Calculated properties

Task: estimate the HSE06 hybrid DFT result for BiO2 (bismuth dioxide) in P4_2/mnm.
Answer: formation energy per atom -0.77 eV atom⁻¹

Task: estimate the r2SCAN meta-GGA result for PbAuF3 in Pnma.
Answer: formation energy per atom -1.74 eV atom⁻¹

Task: estimate the r2SCAN+U+rVV10 result for MnTaF8 in C2.
Answer: formation energy per atom -3.11 eV atom⁻¹

Q: What does HSE06 hybrid DFT give for CaScMoO4 in Imma?
A: The formation energy per atom is -2.79 eV atom⁻¹.

Q: What does r2SCAN meta-GGA give for ScFe2Co3 in P4/mmm?
A: The formation energy per atom is -0.20 eV atom⁻¹.

Task: estimate the r2SCAN meta-GGA result for GdMgAu2 in Fm-3m.
Answer: formation energy per atom -0.76 eV atom⁻¹

Task: estimate the r2SCAN+rVV10 result for Cu2IBr in P-4m2.
Answer: formation energy per atom -0.23 eV atom⁻¹

Task: estimate the r2SCAN meta-GGA result for LiCaSb in F-43m.
Answer: formation energy per atom -0.94 eV atom⁻¹

Q: What does r2SCAN+rVV10 give for CsSmMnSe3 in Cmcm?
A: The formation energy per atom is -1.69 eV atom⁻¹.

Q: What does DFT (PBE) give for RhPd8Pb in Amm2?
A: The formation energy per atom is -0.06 eV atom⁻¹.

Task: estimate the r2SCAN meta-GGA result for Ni3S2 in P-421m.
Answer: formation energy per atom -0.39 eV atom⁻¹
In experiments on Ni3S2 (R32), the formation enthalpy is -200 kJ/mol (298 K, thermochemical tables).

Q: What does r2SCAN+U give for BaMnF4 (barium manganese fluoride) in Cmc2_1?
A: The formation energy per atom is -3.58 eV atom⁻¹.

Task: estimate the r2SCAN+rVV10 result for Na2TcI6 in R-3.
Answer: formation energy per atom -0.77 eV atom⁻¹

Task: estimate the r2SCAN+rVV10 result for rhombohedral CsGeBr3 in R3m.
Answer: formation energy per atom -1.24 eV atom⁻¹

Task: estimate the DFT (PBE) result for KBaCaTaO5 in P4/nmm.
Answer: formation energy per atom -2.60 eV atom⁻¹

Task: estimate the r2SCAN meta-GGA result for V2BeH6 in Immm.
Answer: formation energy per atom -0.04 eV atom⁻¹

Q: What does r2SCAN+rVV10 give for LuBi2O4Cl in P4/mmm?
A: The formation energy per atom is -2.28 eV atom⁻¹.

Task: estimate the HSEsol result for LaOBr in P4/nmm.
Answer: formation energy per atom -3.23 eV atom⁻¹

Q: What does r2SCAN+rVV10 give for Ag2ZnSnTe4 in I-42m?
A: The formation energy per atom is -0.21 eV atom⁻¹.

Q: What does HSE06 hybrid DFT give for Tl2ThF6 in P-62m?
A: The formation energy per atom is -3.22 eV atom⁻¹.

Q: What does r2SCANh give for alpha-manganese sulfide?
A: The formation energy per atom is -1.22 eV atom⁻¹.
As measured, it has a formation enthalpy of -1.11 eV/atom (α, 298 K).

Q: What does r2SCAN meta-GGA give for Hf9Mo4Ni in P63/mmc?
A: The formation energy per atom is -0.18 eV atom⁻¹.

Q: What does r2SCAN meta-GGA give for Mg3Co4Ge4 in Immm?
A: The formation energy per atom is -0.09 eV atom⁻¹.

Task: estimate the r2SCAN meta-GGA result for SrRuF5 in C2/c.
Answer: formation energy per atom -2.86 eV atom⁻¹

Q: What does HSEsol give for K2TiS3 in Cmcm?
A: The formation energy per atom is -1.52 eV atom⁻¹.

Task: estimate the r2SCAN meta-GGA result for Ba2PtN2 in I4/mmm.
Answer: formation energy per atom -0.68 eV atom⁻¹

Q: What does r2SCAN meta-GGA give for alpha-triphosphorus pentanitride in C2/c?
A: The formation energy per atom is -0.42 eV atom⁻¹.
Experimentally, P3N5 (phase not stated) has a formation enthalpy of -71.4 kcal/mol (298 K).

Q: What does HSE06 hybrid DFT give for V2SCl2 in R3m?
A: The formation energy per atom is -1.79 eV atom⁻¹.

Task: estimate the r2SCAN meta-GGA result for ReF5 (rhenium pentafluoride) in I4/m.
Answer: formation energy per atom -2.29 eV atom⁻¹

Task: estimate the DFT (PBE) result for Zr2Mn2TlAl in Cmcm.
Answer: formation energy per atom -0.10 eV atom⁻¹

Q: What does r2SCAN+rVV10 give for NiTa2Se7 in C2/m?
A: The formation energy per atom is -0.70 eV atom⁻¹.

Q: What does r2SCAN meta-GGA give for ordered Ga0.5Al0.5As in P-4m2?
A: The formation energy per atom is -0.54 eV atom⁻¹.